According to PBE, the (211) surface of La2AgAu in No. 225 has a WF of 2.88 eV.
In experiments on Pt2Si (I4/mmm), the work function is 5.6 eV. At the r²SCAN level, the (112) surface of Pt2Si in Pnma shows a WF of 5.28 eV.
At the r²SCAN level, the (11-20) surface of Ti2Fe3OsSi2 in R3m (no spin) shows a WF of 4.47 eV.
At the r²SCAN level, the (10-13) surface of SrLa2Cu6 in No. 191 shows a WF of 3.08 eV.
At the r²SCAN level, the (0001) surface of W2CO2 in P63/mmc shows a WF of 6.80 eV.
According to PBE, the (001) surface of ThNi in No. 11 (without spin polarization) has a WF of 2.98 eV.
At the PBE level, the (001) surface of Ba2Pt2Zn in No. 71 shows a WF of 1.97 eV.
According to PBE, the (100) surface of PdTl2 in No. 140 has a WF of 3.55 eV.
According to PBE, the (001) surface of K2Th5Si12 in Immm has a WF of 1.67 eV.
At the r2SCAN+rVV10 level, the (211) surface of antiperovskite La3SnN shows a WF of 2.51 eV.
Measurements on FeSi2 (Cmce) find a work function of 4.7 eV (film, ultraviolet photoelectron spectroscopy). According to PBE, the (110) surface of FeSi2 in No. 225 has a WF of 4.72 eV.
According to r²SCAN, the (110) surface of AcAuTl in No. 216 has a WF of 3.02 eV.
According to PBE, the (0001) surface of CeHfRe4 in No. 164 has a WF of 2.55 eV.
At the PBE level, the (10-11) surface of anti-NiAs-type RhB shows a WF of 5.19 eV.
According to PBE, the (010) surface of PtGe2 in Pnnm has a WF of 4.55 eV.
According to r²SCAN, the (110) surface of D023-ZrGa3 in No. 139 has a WF of 4.01 eV.
At the PBE level, the (10-12) surface of PtBe in No. 194 shows a WF of 4.90 eV.
According to r²SCAN, the (211) surface of ErPt in No. 62 has a WF of 3.43 eV.
According to r²SCAN, the (112) surface of RhPt4SnP in No. 123 has a WF of 5.10 eV.
At the r²SCAN level, the (313) surface of HfZr2 in C2/m shows a WF of 4.14 eV.
At the PBE level, the (001) surface of La2Tl in No. 139 shows a WF of 2.69 eV.
According to r²SCAN, the (010) surface of Ba2Pt2Cu in Cmce has a WF of 2.29 eV.
According to r²SCAN, the (111) surface of LaMgSi in No. 129 has a WF of 3.63 eV.
According to PBE, the (011) surface of Li2SrGe in Pmmn has a WF of 2.22 eV.
At the r²SCAN level, the (001) surface of TlHf2ZrS6 in No. 12 shows a WF of 3.40 eV.
According to PBE, the (001) surface of Ni5PtBe4 in No. 129 (without spin polarization) has a WF of 5.50 eV.
At the r²SCAN level, the (10-12) surface of Pt2ZnSi in No. 194 shows a WF of 4.44 eV.
According to r²SCAN, the (112) surface of ZrGa2 in No. 139 has a WF of 4.42 eV.
According to PBE, the (10-11) surface of AcNi2 in P6/mmm (no spin) has a WF of 3.12 eV.
In experiments on BaCu (P63/mmc), the work function is 2.5 eV. At the r²SCAN level, the (0001) surface of BaCu in No. 166 shows a WF of 2.45 eV.
According to r2SCAN+rVV10, the (111) surface of La3YSb2 in P-4m2 has a WF of 3.10 eV.
According to r²SCAN, the (0001) surface of MgAu8 in No. 162 has a WF of 4.99 eV.